First-principles data

[r2SCAN] Nd2O3 (P-3m1, #164): average volume per atom = 15 Å³/atom [expt.: Nd2O3 (P321): volume = 15.35 Å³/atom (diffraction)]
[r2SCAN] Zr5O2N4 (C2/m, #12): average volume per atom = 13 Å³/atom
[r2SCAN] In4SeS5 (Pmmn, #59): average volume per atom = 25 Å³/atom
[r2SCAN+rVV10] Bi3YS6 (P2_1/m, #11): average volume per atom = 25 Å³/atom
[r2SCAN] Ru2B3 (P6_3/mmc, #194): average volume per atom = 9 Å³/atom [expt.: volume = 9.36 Å³/atom (diffraction)]
[HSE06+D3] CaSb2F12 (P-4m2, #115): average volume per atom = 16 Å³/atom
[r2SCAN] Zn4Si2O7(OH)2·H2O (Imm2, #44): average volume per atom = 12 Å³/atom [expt.: volume = 11.48 Å³/atom (diffraction)]
[r2SCAN] LiGeTaO5 (C2/c, #15): average volume per atom = 13 Å³/atom [expt.: volume = 12.59 Å³/atom (diffraction)]
[r2SCANh] Ba3Fe3Ge2NbO14 (P321, #150): average volume per atom = 15 Å³/atom
[PBEsol] B2 ZnY: average volume per atom = 22 Å³/atom [expt.: volume = 22.90 Å³/atom (diffraction)]
[r2SCAN] Zr2Ca3O7 (I4/mmm, #139): average volume per atom = 14 Å³/atom
[r2SCAN] alpha-quartz GeO2 (P3121), no spin: average volume per atom = 14 Å³/atom [expt.: GeO2 (P3221): volume = 13.53 Å³/atom (diffraction)]
[r2SCAN] MoW5 (Cmmm, #65): average volume per atom = 16 Å³/atom
[r2SCAN] CrPt2 (I4/mmm): average volume per atom = 15 Å³/atom
[r2SCAN] In4Pt4K3 (I-43m, #217): average volume per atom = 26 Å³/atom
[HSE06] Y16BC7S8 (P-1, #2): average volume per atom = 19 Å³/atom
[r2SCAN+rVV10] InWTi2 (P4/mmm, #123): average volume per atom = 17 Å³/atom
[r2SCAN] Ru2TbGe2 (I4/mmm, #139): average volume per atom = 18 Å³/atom [expt.: volume = 17.60 Å³/atom (diffraction)]
[r2SCAN] NbSc2C2 (C2/c, #15): average volume per atom = 15 Å³/atom
[r2SCAN] Pd2PrAs2 (I4/mmm, #139): average volume per atom = 19 Å³/atom
[r2SCAN] BiScO2 (P63/mmc): average volume per atom = 16 Å³/atom
[LDA] B19 IrMo: average volume per atom = 14 Å³/atom [expt.: volume = 14.64 Å³/atom (diffraction)]
[r2SCAN+rVV10] Sn2BaP2 (R-3m, #166): average volume per atom = 27 Å³/atom
[r2SCAN] YZn5 (P6/mmm): average volume per atom = 17 Å³/atom [expt.: volume = 17.00 Å³/atom (diffraction)]